Computed values

Crystal  Symmetry  System  Functional  Remark  Result  measured
PbTlCl$_{2}$Br  Pmma  -  DFT-LDA  -  ΔH$_{f}$ -1.1 eV atom⁻¹  -
bcc nickel  -  -  r2SCAN meta-GGA  -  volume 11 A^3/atom  Ni (Fm-3m): volume = 10.94 Å³/atom (293 K, diffraction)
Ru$_{2}$Ta$_{4}$C$_{3}$N$_{3}$  P-62m  +1.5% biaxial strain in the (10-10) plane  DFT (PBE)  -  volume 11 A^3/atom  -
GaB$_{4}$N$_{5}$  R3m  -1% biaxial strain in the (10-10) plane  DFT (PBEsol)  -  m$_{h}$* (harmonic average over directions) 0.917 mₑ; strain-induced change in total energy 3.754 meV per atom; direction-averaged in-plane stress σ$_{ip}$ (positive for tension) -8.511 GPa  -
rutile magnesium fluoride  -  +1.6% uniaxial strain along [110], other dimensions held  r2SCAN meta-GGA  -  calculated bandgap 7.7 eV  unstrained MgF2 (P42/mnm): optical gap = 11.8 eV (single crystal)
SnRbCsFI$_{5}$  Imm2  -  DFT (PBEsol)  doubtful  m$_{h}$* (harmonic average over directions) 0.847 mₑ  -
wurtzite SiGe  -  +3.6% biaxial strain in the (0001) plane  DFT-LDA  -  volume 22 A^3/atom  -
AlBiSc$_{2}$O$_{6}$  Cm  -  DFT (PBEsol)  -  electron effective mass m* 1.06 mₑ  -